{"formula": "D019 Ir3Mo", "case": "uniaxial strain ∥ [1-100]: +3%", "xc": "r²SCAN", "average DOS within approximately ±0.2 eV of the Fermi level [states/eV per atom]": 0.606, "strain energy E_s [meV atom⁻¹]": 19.80, "σ (uniaxial, tension positive) [GPa]": 14.50}
{"formula": "Ge3SiTaW", "sg": "C2, #5", "xc": "optB86b-vdW", "average DOS within approximately ±0.2 eV of the Fermi level [states/eV per atom]": 0.439}
{"formula": "Te4Zr5", "sg": "I4/m, #87", "case": "-1.5% biaxial strain parallel to (001)", "xc": "PBEsol", "average DOS within approximately ±0.2 eV of the Fermi level [states/eV per atom]": 0.572, "strain energy E_s [meV atom⁻¹]": 5.184, "mean in-plane normal stress in the tension-positive convention [GPa]": -2.124}
{"formula": "AlMo5W4", "sg": "P4/mmm, #123", "case": "keeping the Ta5W4Al lattice", "xc": "LDA", "average DOS within approximately ±0.2 eV of the Fermi level [states/eV per atom]": 0.807}
{"formula": "FePt5Zn4", "sg": "P4/mmm, #123", "xc": "r2SCAN+rVV10", "average DOS within approximately ±0.2 eV of the Fermi level [states/eV per atom]": 0.324, "electron spin polarization in an energy window around E_F [%]": -33.78, "largest local magnetic moment (spin contribution) [μB]": 3.365, "atomic orbital magnetic moment (most magnetic element) [μB]": 0.066}
{"formula": "Re2S4Te2W", "sg": "P3m1, #156", "xc": "LDA", "average DOS within approximately ±0.2 eV of the Fermi level [states/eV per atom]": 0.455}
{"formula": "ordered W0.125Mo0.875", "sg": "Fm-3m, #225", "xc": "PBEsol", "average DOS within approximately ±0.2 eV of the Fermi level [states/eV per atom]": 1.250}
{"formula": "HfN2SiZr4", "sg": "P-6m2, #187", "case": "+1.2% biaxial strain parallel to (0001)", "xc": "mBEEF", "average DOS within approximately ±0.2 eV of the Fermi level [states/eV per atom]": 0.600}
{"formula": "NiAs-type NbS", "sg": "P63/mmc", "xc": "PBEsol", "average DOS within approximately ±0.2 eV of the Fermi level [states/eV per atom]": 0.661, "average band velocity magnitude at E_F [10⁵ m/s]": 5.220}
{"formula": "NbMoAl6", "sg": "P4/mmm", "case": "-4.5% uniaxial strain along [001], other dimensions held", "xc": "r²SCAN", "average DOS within approximately ±0.2 eV of the Fermi level [states/eV per atom]": 0.421, "strain energy E_s [meV atom⁻¹]": 28.74, "σ (uniaxial, tension positive) [GPa]": -14.10}
{"formula": "Hf4Co2Cu", "sg": "R-3m", "case": "+2.4% uniaxial strain along [0001]", "xc": "PBEsol", "average DOS within approximately ±0.2 eV of the Fermi level [states/eV per atom]": 0.990, "strain energy E_s [meV atom⁻¹]": 2.390, "σ (uniaxial, tension positive) [GPa]": 1.921}
{"formula": "Ni3In", "sg": "Pm-3m", "case": "+1.5% shear strain between [001] and [110]", "xc": "r²SCAN", "average DOS within approximately ±0.2 eV of the Fermi level [states/eV per atom]": 0.690, "average band velocity magnitude at E_F [10⁵ m/s]": 2.971, "electron spin polarization in an energy window around E_F [%]": -64.14, "largest local magnetic moment (spin contribution) [μB]": 0.355, "strain energy E_s [meV atom⁻¹]": 1.004, "shear stress [GPa]": 1.678}
{"formula": "N4RuTi2V", "sg": "P-6m2, #187", "case": "keeping the Ti2ZrRuN4 lattice", "xc": "HSE06", "average DOS within approximately ±0.2 eV of the Fermi level [states/eV per atom]": 0.406}
{"formula": "Al3Rh2", "sg": "I4/mmm, #139", "xc": "PBEsol", "average DOS within approximately ±0.2 eV of the Fermi level [states/eV per atom]": 0.556}
{"formula": "AuPd3Ta4", "sg": "Pm, #6", "xc": "HSE06", "average DOS within approximately ±0.2 eV of the Fermi level [states/eV per atom]": 0.562}
{"formula": "FeCuGa2", "sg": "P4/mmm", "case": "+2.4% uniaxial strain along [001]", "xc": "r²SCAN", "remark": "doubtful: it relaxed to a cell whose proportions differ from the given one's by over 8%", "average DOS within approximately ±0.2 eV of the Fermi level [states/eV per atom]": 0.329, "average band velocity magnitude at E_F [10⁵ m/s]": 6.422, "electron spin polarization in an energy window around E_F [%]": -12.38, "largest local magnetic moment (spin contribution) [μB]": 2.519, "strain energy E_s [meV atom⁻¹]": 1.562, "σ (uniaxial, tension positive) [GPa]": 2.224}
{"formula": "PSeU", "sg": "P4/nmm, #129", "xc": "PBEsol+SOC", "remark": "doubtful", "average DOS within approximately ±0.2 eV of the Fermi level [states/eV per atom]": 1.559, "largest local magnetic moment (spin contribution) [μB]": 1.456, "highest atom-resolved orbital moment m_L in absolute value [μB]": 1.972, "experiment": "ordered moment 1.35 μB (for U, 4 K, neutron powder diffraction)"}
{"formula": "Ga5PdRu4", "sg": "P4/mmm, #123", "xc": "PBEsol", "average DOS within approximately ±0.2 eV of the Fermi level [states/eV per atom]": 0.676, "shear modulus (VRH average) [GPa]": 87.43, "Young's modulus E in the Hill approximation [GPa]": 230.5, "elastic modulus C11 [GPa]": 303.6, "elastic modulus C12 [GPa]": 170.5, "elastic modulus C13 [GPa]": 159.8}
{"formula": "AsHf4SSi2", "sg": "P-6m2, #187", "xc": "MS-PBEl", "average DOS within approximately ±0.2 eV of the Fermi level [states/eV per atom]": 0.331}
{"formula": "MnP-type IrSi", "sg": "Pnma", "case": "+4.5% uniaxial strain along [010]", "xc": "HSE06", "average DOS within approximately ±0.2 eV of the Fermi level [states/eV per atom]": 0.383}
{"formula": "Co2Pt", "sg": "Fd-3m, #227", "case": "tetrahedral spin order", "xc": "LDA", "average DOS within approximately ±0.2 eV of the Fermi level [states/eV per atom]": 2.352, "largest local magnetic moment (spin contribution) [μB]": 1.162, "ΔE with respect to the parallel-spin start [meV per Co atom]": 230.2}
{"formula": "FePt2Ni", "sg": "P4/mmm", "case": "+2.25% shear strain between [110] and [001]", "xc": "r2SCAN-L", "average DOS within approximately ±0.2 eV of the Fermi level [states/eV per atom]": 0.784, "average band velocity magnitude at E_F [10⁵ m/s]": 3.497, "electron spin polarization in an energy window around E_F [%]": -57.29, "largest local magnetic moment (spin contribution) [μB]": 3.233, "strain energy E_s [meV atom⁻¹]": 2.187, "shear stress [GPa]": 2.338}
{"formula": "HgSc2Zr", "sg": "P4/mmm", "xc": "PBEsol", "average DOS within approximately ±0.2 eV of the Fermi level [states/eV per atom]": 0.993, "average band velocity magnitude at E_F [10⁵ m/s]": 2.579}
{"formula": "Cd2LaRh", "sg": "Cmcm, #63", "xc": "LDA", "average DOS within approximately ±0.2 eV of the Fermi level [states/eV per atom]": 0.577}
{"formula": "Ni2Pd3Ru4", "sg": "Immm, #71", "xc": "r²SCAN", "average DOS within approximately ±0.2 eV of the Fermi level [states/eV per atom]": 1.188}
{"formula": "CoO6PbRu", "sg": "P312, #149", "case": "uniaxial strain ∥ [0001]: -0.75%", "xc": "r²SCAN", "average DOS within approximately ±0.2 eV of the Fermi level [states/eV per atom]": 0.297, "electron spin polarization in an energy window around E_F [%]": 75.45, "largest local magnetic moment (spin contribution) [μB]": 1.150}
{"formula": "AlCu3", "sg": "P63/mmc, #194", "case": "-2.25% biaxial strain parallel to (10-10)", "xc": "r²SCAN", "average DOS within approximately ±0.2 eV of the Fermi level [states/eV per atom]": 0.292, "mean in-plane normal stress in the tension-positive convention [GPa]": -6.163}
{"formula": "Zr3Nb3Ir2", "sg": "Pmm2", "case": "on the lattice of Ti3Nb3Ir2", "xc": "r²SCAN", "average DOS within approximately ±0.2 eV of the Fermi level [states/eV per atom]": 0.703, "shear modulus (VRH average) [GPa]": 91.22, "Young's modulus E in the Hill approximation [GPa]": 247.6, "ν_VRH": 0.357, "longitudinal sound speed in the polycrystalline material [km s⁻¹]": 5.867, "polycrystalline transverse sound velocity [km s⁻¹]": 2.765}
{"formula": "HfS4Sn", "sg": "C2/m, #12", "case": "+3% biaxial strain parallel to (100)", "xc": "LDA", "average DOS within approximately ±0.2 eV of the Fermi level [states/eV per atom]": 0.128}
{"formula": "L1₂-ordered AgPt3", "xc": "N12-SX", "remark": "doubtful", "average DOS within approximately ±0.2 eV of the Fermi level [states/eV per atom]": 0.515}
{"formula": "HfInZr4", "sg": "P4/mmm, #123", "xc": "rMS-RPBEl", "average DOS within approximately ±0.2 eV of the Fermi level [states/eV per atom]": 1.166}
{"formula": "AuInNi2", "sg": "P4/mmm, #123", "case": "+1.5% biaxial strain parallel to (100)", "xc": "HSE06", "average DOS within approximately ±0.2 eV of the Fermi level [states/eV per atom]": 0.174, "average band velocity magnitude at E_F [10⁵ m/s]": 6.727}